First-principles data

compound, space group, case, theory, remark, highest Γ-point phonon frequency [1/cm], lab value
Ca2Hf3O8 (calcium hafnium oxide), "C2/m, #12", -, r2SCAN, without LO-TO splitting, 661, -
PdCuO2, R-3m, -, r2SCAN, without LO-TO splitting, 600, -
Sn2Pb3S3Se2, R-3m, -, PBEsol, without LO-TO splitting, 223, -
intermetallic MgZrPd2, "Fm-3m, #225", -, PBEsol, without LO-TO splitting, 265, -
V3Nb3Pt2, R32, -, PBEsol, without LO-TO splitting, 289, -
TaW2Cr, Imm2, -, r2SCAN, without LO-TO splitting, 298, -
intermetallic ZrMn2, "I4/mmm, #139", -, PBEsol, without LO-TO splitting, 323, -
Zr3N2, R-3m, -, HSE06, without LO-TO splitting, 500, -
CdHgS2 (cadmium mercury sulfide), "C2, #5", "(010) biaxial strain, ε∥ = +2.4%, ε⊥ = 0", r2SCAN, without LO-TO splitting, 327, -
SrLaO4 (strontium lanthanum oxide), "Cm, #8", +0.75% biaxial strain parallel to (100), PET-OMat-S (machine-learned potential), without LO-TO splitting, 1028, -
LuInSe2, Amm2, -, PBEsol, without LO-TO splitting, 211, -
CuSn3O4 (copper tin oxide), "Amm2, #38", at the lattice parameters of CdSn3O4, r2SCAN+rVV10, without LO-TO splitting, 553, -
intermetallic Rh2Cu3, "R-3m, #166", -, PET-MAD-S 1.6 (machine-learned potential), without LO-TO splitting, 238, -
Si, P21/m, at 2 GPa, r2SCAN, without LO-TO splitting, 567, "Si (Fd-3m) at ambient pressure: highest zone-centre phonon 521 cm⁻¹ (at room temperature, by Raman spectroscopy)"
Ag2TeI4, "I4/m, #87", -1.6% biaxial strain parallel to (100), r2SCAN, without LO-TO splitting, 136, -
Ni3In2Sb (nickel indium antimonide), "P6/mmm, #191", -, PBEsol, without LO-TO splitting, 256, -